- cubic TiNbMoRh in F-43m: SevenNet-0 (machine-learned potential) (remark: without LO-TO splitting) highest zone-center phonon frequency 138 cm-1
- gamma-TiAl in P4/mmm, at 4 GPa: LDA (remark: without LO-TO splitting) highest zone-center phonon frequency 335 cm-1
- 2H-copper(I) gallium oxide: PBEsol (remark: without LO-TO splitting) highest zone-center phonon frequency 750 cm-1; vs expt.: CuGaO2 (rhombohedral delafossite, R-3m): highest zone-centre phonon = 729 cm⁻¹ (Raman spectroscopy)
- HfNiSi in F-43m, at 4 GPa: PBE (remark: without LO-TO splitting) highest zone-center phonon frequency 307 cm-1
- trigonal CaAl<sub>2</sub>Ga<sub>2</sub> in P-3m1: PBEsol (remark: without LO-TO splitting) highest zone-center phonon frequency 264 cm-1
- hexagonal titanium in P6/mmm, at 4 GPa: PBEsol (remark: without LO-TO splitting) highest zone-center phonon frequency 231 cm-1
- L12 ScGa3 in Pm-3m, -2.25% biaxial strain in the (111) plane: PBE (remark: without LO-TO splitting) highest zone-center phonon frequency 259 cm-1
- ZB indium monophosphide: PET-OMAD-S (machine-learned potential) (remark: without LO-TO splitting) highest zone-center phonon frequency 295 cm-1; vs expt.: highest zone-centre phonon = 306.9 cm⁻¹ (zinc blende (B3), confocal micro-Raman)
- β1-Cu3Al in Fm-3m, +2.4% biaxial strain in the (001) plane, other dimensions held: EAM (force field) (remark: without LO-TO splitting) highest zone-center phonon frequency 332 cm-1
- rhombohedral Sc<sub>4</sub>C<sub>3</sub> in R-3m: PET-OMat-S+D3(BJ) (machine-learned potential) (remark: without LO-TO splitting) highest zone-center phonon frequency 601 cm-1
- rosiaite-type strontium metaantimonate: PBEsol (remark: without LO-TO splitting) highest zone-center phonon frequency 648 cm-1
- W2Nb in P-3m1: PBEsol (remark: without LO-TO splitting) highest zone-center phonon frequency 240 cm-1
- tetragonal AgMo<sub>3</sub> in P4/mmm: PBEsol (remark: without LO-TO splitting) highest zone-center phonon frequency 256 cm-1
- tetragonal Cu<sub>3</sub>AsS<sub>4</sub> in I-42m: PBEsol (remark: without LO-TO splitting) highest zone-center phonon frequency 329 cm-1
- cubic BaCl2 in Fm-3m: PBEsol (remark: without LO-TO splitting) highest zone-center phonon frequency 165 cm-1
- L12 TiPd<sub>3</sub> in Pm-3m, on the lattice of TiZn3: r²SCAN (remark: without LO-TO splitting) highest zone-center phonon frequency 221 cm-1